PBEsol+DMFT run on NNb in Cmcm, no. 63 finished: calculated band gap = 0.00 eV [expt.: NNb (Fm-3m): band gap 0 eV (a metal, no gap)]
r²SCAN run on Al7In2 in P-31m, no. 162 finished: calculated band gap = 0.00 eV
HSE run on La2LuO9Y3 in P3m1, no. 156 finished: calculated band gap = 5.56 eV
HSE12 run on Au4CuGa in Cmmm, no. 65 (remark: doubtful: it relaxed to a cell whose proportions differ from the given one's by over 8%) finished: calculated band gap = 0.00 eV
HSE run on AgCo4Ru5 in P4/mmm, no. 123, +1% uniaxial strain along [100] finished: calculated band gap = 0.00 eV
B1WC run on Ag3CuS8Si2Zn2 in P1, no. 1, -2% uniaxial strain along [010] finished: calculated band gap = 2.44 eV
HSE run on Au6In5 in C2/m, no. 12, -3% uniaxial strain along [100] finished: calculated band gap = 0.00 eV
BEEF-vdW run on MnSe5Ta in P21/m, no. 11, spins ferromagnetic finished: calculated band gap = 0.00 eV
HSE run on CoNi5S8 in F-43m, no. 216 finished: calculated band gap = 0.00 eV
AK13 run on γ-Ge3N4, -2.4% biaxial strain in the (110) plane finished: calculated band gap = 2.82 eV
WC run on AlGe2InO7 in C2/m, no. 12 finished: calculated band gap = 2.32 eV
TASK run on Mn3O6W in R-3, no. 148, -1% uniaxial strain along [11-20] (remark: not the ground state) finished: calculated band gap = 1.58 eV
r²SCAN run on Os3P6Sb2W in Cm, no. 8, on the lattice of WMo3P6Sb2 finished: calculated band gap = 0.00 eV
HSE run on MnPdS3Se in Cm, no. 8, +1.6% uniaxial strain along [010] finished: calculated band gap = 0.00 eV
rVV10 run on CBrN in Pmmn finished: calculated band gap = 4.48 eV
HSEsol run on MgScZr in I4mm, no. 107 finished: calculated band gap = 0.00 eV